Crystal & Space group & Functional & Volume [A^3/atom] & experimental value \\
\hline
alpha-PbO2-type SnO₂ & Pbcn & r2SCAN & 12 & SnO2 (P42/mnm): volume = 11.92 Å³/atom (diffraction) \\
Re₄O & P-3m1 & r2SCAN & 14 & - \\